α-Ge: theory against experiment

Hole mobility at 300 K. Experiment gives 0.2 m²/(V s), or 2000 cm²/(V s) (300 K), 1820 cm²/(V s) (diamond, 298 K) and 1900 cm²/(V s) (cubic, 300 K). Calculations give 1828 cm²/(V s) with PBEsol on HSE06 bands + spin-orbit coupling.

Poisson's ratio. In the lab it is 0.26 (diamond, 300 K), 0.28, 0.207 (isotropic average of measured elastic constants) and 0.278 (diamond cubic, 125 to 375 K). Calculations give 0.208 with revTPSS, 0.196 with Tersoff (force field), 0.195 with HSE, 0.195 with PBE0, 0.204 with rVV10, 0.258 with MACE-MPA-0 (machine-learned potential), 0.203 with GGA-PBE, 0.202 with HSE06+D3, 0.181 with vdW-DF2, 0.213 with GGA-PBEsol, 0.192 with r²SCANh, 0.196 with r²SCAN, 0.199 with LDA and 0.196 with PBE+D3(BJ).

Shear modulus. Experiment gives 56.46 GPa. Calculations give 42.4 GPa with MACE-MPA-0 (machine-learned potential), 51.3 GPa with LDA, 47.89 GPa with GGA-PBEsol, 55 GPa with r²SCAN, 44.04 GPa with GGA-PBE, 41.56 GPa with rev-vdW-DF2, 56.1 GPa with HSE, 52.65 GPa with LAK, 58.5 GPa with HSE06+D3, 43.9 GPa with BEEF-vdW, 50.1 GPa with PBEsol+D3(BJ), 40.3 GPa with BLYP, 49 GPa with revPBE+D3 and 56.9 GPa with PBE0.